Simulation summary

| Formula | Symmetry | lab value | Method | Volume per atom [Å³ per atom] |
|---|---|---|---|---|
| PbSi5Ge3C3 | Cm | - | DFT-LDA | 16.0 |
| Ga2AlBAs4 | Pm | - | PBEsol+D3(BJ) | 19.7 |
| Cs2SiCl5F | I4mm | - | SevenNet-l3i5 (machine-learned potential) | 30.9 |
| GaBNP | P-6m2 | - | DFT-LDA | 14.6 |
| NbIn3N4 | Pm-3m | - | PET-OMAD-S (machine-learned potential) | 12.2 |
| Ga2SbBi | R3m | - | GGA-PBE | 31.6 |
| Si6SnC5 | P31m | - | r2SCAN meta-GGA | 12.7 |
| calcium hafnium sulfide (CaHfS3) | R32 | - | WC | 22.9 |
| Cd3ZnSe4 | Pmm2 | - | DFT-LDA | 26.0 |
| InGa3PBiSb2 | Cm | - | PET-OMAD-S (machine-learned potential) | 28.3 |
| cubic lanthanum aluminate | Pm-3m | volume = 11.08 Å³/atom (diffraction) | GGA-PBEsol | 10.7 |
| ordered PbS0.6Se0.4 | Immm | - | PET-MAD-S 1.6 (machine-learned potential) | 27.9 |
| ordered PbTe0.25Se0.75 | Pm-3m | - | LAK | 33.0 |
| indium monotelluride (InTe) | R3m | InTe (Fm-3m): volume = 29.22 Å³/atom (diffraction) | PET-MAD-S 1.6+D3(BJ) (machine-learned potential) | 35.2 |
| NiAgCu2 | P4mm | - | GGA-PBEsol | 12.4 |
| ZnGeS3 | R3c | - | GGA-PBE | 18.8 |